Computed values

KLi2F3 [Immm]; HSE06; calculated least direct gap: 9.53 eV
BeCs2O2 [P21/c]; HSE06; calculated least direct gap: 3.87 eV; density: 4.37 g/cm³; energy above competing phases: -34 meV/atom
Rb2NaGaF6 [Fm-3m]; HSE06; calculated least direct gap: 8.67 eV
TlKCs2Br6 [Fm-3m]; HSE06; calculated least direct gap: 2.60 eV
OsTl3O5 [Pmma]; r²SCAN; calculated least direct gap: 0.79 eV
V2Pb3O8 [R-3m]; HSE06; calculated least direct gap: 4.36 eV
Tl2TeBr6 [P4/mnc]; HSE06; calculated least direct gap: 2.84 eV; calculated band gap with spin-orbit coupling: 2.45 eV [experimental value: optical gap 2.06 eV (optical)]
VMgTlO4 [R3]; r²SCAN; calculated least direct gap: 3.77 eV